DFT results

α-quartz GeO$_2$ in No. 154
functional: GGA-PBEsol
shear modulus (VRH average): 25.22 GPa
Young's modulus (Voigt–Reuss–Hill average): 62.06 GPa
elastic stiffness c11: 57.76 GPa
elastic stiffness c12: 21.31 GPa
elastic stiffness c13: 24.12 GPa
elastic stiffness c33: 103.2 GPa
experiment: C11 68.1 GPa (single crystal, Brillouin scattering), C12 25.1 GPa (single crystal, Brillouin scattering), C13 32 GPa (single crystal, Brillouin scattering), C33 118.8 GPa (single crystal, Brillouin scattering); GeO2 (amorphous): Young's modulus 43 GPa; GeO2 (amorphous, vitreous): shear modulus 18.1 GPa (298 K)

O$_6$Pb$_2$RuTa in No. 148
functional: SevenNet-l3i5 (machine-learned potential)
formation energy per atom: -1.62 eV/atom

Ni3S4 in I41/amd, Mn substituting for Ni (4-fold site), 1 in 12
functional: SevenNet-0 (machine-learned potential)
substitution energy: -0.18 eV

AlAs$_4$Ga$_2$In in No. 25, neutral vacancy on the As sublattice (next to 2 Al and 2 In), 32-atom cell
functional: r2SCAN meta-GGA
computed largest energy gap near the Fermi level: 0.237 eV
computed E$_{LUMO}$ − E$_{HOMO}$: 0.000 eV

AgCoCs$_2$I$_6$ in No. 164
functional: DFT-LDA
remark: doubtful: it includes the strain energy of another functional's geometry
formation energy per atom: -0.95 eV/atom

Ni$_3$Rh$_2$ in No. 166
functional: PBEsol+DMFT
maximum long-time d-shell magnetic moment in the paramagnetic phase: 0.293 μ_B
instantaneous d-shell moment (maximum over sites): 1.284 μ_B
mass enhancement m*/m: 1.757

NiAu2 in I4/mmm
functional: EAM (force field)
elastic stiffness c44: 59.35 GPa
Poisson's ratio ν$_H$ in the Hill approximation: 0.391
longitudinal wave velocity of the polycrystalline aggregate: 3.487 km s⁻¹
transverse sound velocity v$_t$ of the polycrystalline aggregate: 1.478 km s⁻¹
θ$_D$^el: 201.4 K

Al$_3$La$_2$Zn$_5$ in No. 21, Ge substituting for Al (5-fold site), 1 in 9
functional: r2SCAN meta-GGA
lattice parameter a: 6.119 Å
unit-cell parameter b: 6.116 Å
c-axis length: 10.60 Å
⟨d$_{NN}$⟩ (dopant site, 5-fold coordination): 2.614 Å
atomic volume change ΔΩ/Ω$_0$: -0.385 %

MgZn$_2$Zr(110) surface in No. 225, 16.1 Å film
functional: GAM
remark: doubtful: it includes the strain energy of another functional's geometry
specific surface energy: 1.39 J/m^2

ilmenite LiNbO$_3$
functional: DD-r2SCANH
computed largest energy gap near the Fermi level: 6.655 eV
computed E$_{LUMO}$ − E$_{HOMO}$: 6.655 eV
experiment: LiNbO3 (ferroelectric, R3c): optical gap 3.78 eV (direct, optical absorption)

I$_6$Se$_2$Sr$_6$Te in No. 12
functional: rMS-RPBEl
harmonic mean of the directional hole effective masses: 0.899 m_e

Cs$_5$CuO$_2$Te in No. 123, Zn substituting for Cu, 1 in 4
functional: HSE06 hybrid DFT
remark: doubtful: it includes the strain energy of another functional's geometry
substitution energy: 0.29 eV

Mn3Co4Ga in I4/mmm, (100) surface, 4.0 Å film
functional: HSE06 hybrid DFT
WF: 4.08 eV

L12 GeNi$_3$(311) surface in No. 221, 6.4 Å film
functional: r2SCAN meta-GGA
WF: 4.69 eV

S$_4$SeTeW$_3$ in No. 8
functional: r2SCAN+D3(BJ)
harmonic mean of the directional hole effective masses: 0.808 m_e
mixing enthalpy with respect to Cm W$_3$Se$_5$Te and Cm W$_3$S$_5$Te: -5.288 meV per atom

NbO$_6$TaV$_2$ in No. 146, W substituting for vanadium (site 1 of 2), 1 in 8
functional: PBEsol+DMFT
maximum long-time d-shell magnetic moment in the paramagnetic phase: 2.609 μ_B
instantaneous d-shell moment (maximum over sites): 2.786 μ_B